Q: What does PET-MAD-S 1.6 (machine-learned potential) give for monoclinic CaAu2Sn2 intermetallic (C2/m, monoclinic)?
A: The bulk modulus is 69 GPa.

Q: What does PET-OMAD-S (machine-learned potential) give for Cu2CdGeS4 (I-42m)?
A: The bulk modulus is 77 GPa.

Q: What does SevenNet-0 (machine-learned potential) give for orthorhombic TaTiIr10 intermetallic (Pmmm, orthorhombic) (1/1 SL)?
A: The bulk modulus is 313 GPa.

Task: estimate the MACE-MPA-0 (machine-learned potential) result for tetragonal TiNi2Si2 (titanium nickel silicide) (I4/mmm, tetragonal).
Answer: bulk modulus 166 GPa

Task: estimate the BLYP+U result for wurtzite magnesium sulfide (P63mc, hexagonal).
Answer: bulk modulus 52 GPa
In the lab, MgS (Fm-3m) shows a bulk modulus of 78.9 GPa (powder, high-pressure equation of state).

Q: What does PET-OMAD-S (machine-learned potential) give for Hf4Os2Al3In3 (P-3m1) (2 + 2 superlattice)?
A: The bulk modulus is 141 GPa.

Task: estimate the r2SCAN result for cubic HfCo4Zn intermetallic (F-43m, cubic) (remark: doubtful).
Answer: bulk modulus 173 GPa

Q: What does PET-OMAD-S (machine-learned potential) give for hexagonal Pb3NBi (P63/mmc, hexagonal)?
A: The bulk modulus is 45 GPa.

Task: estimate the PET-OMat-S (machine-learned potential) result for tetragonal MnPd4Ni3 intermetallic (I4/mmm, tetragonal).
Answer: bulk modulus 154 GPa

Task: estimate the PET-OMat-S (machine-learned potential) result for NbMo5 (C2/m).
Answer: bulk modulus 235 GPa

Q: What does r2SCAN give for orthorhombic MoPdPt intermetallic (Cmmm, orthorhombic) (1/1 SL)?
A: The bulk modulus is 243 GPa.

Task: estimate the MACE-MPA-0 (machine-learned potential) result for monoclinic BaSrSe4Te2 (P21, monoclinic) (2/2 SL).
Answer: bulk modulus 29 GPa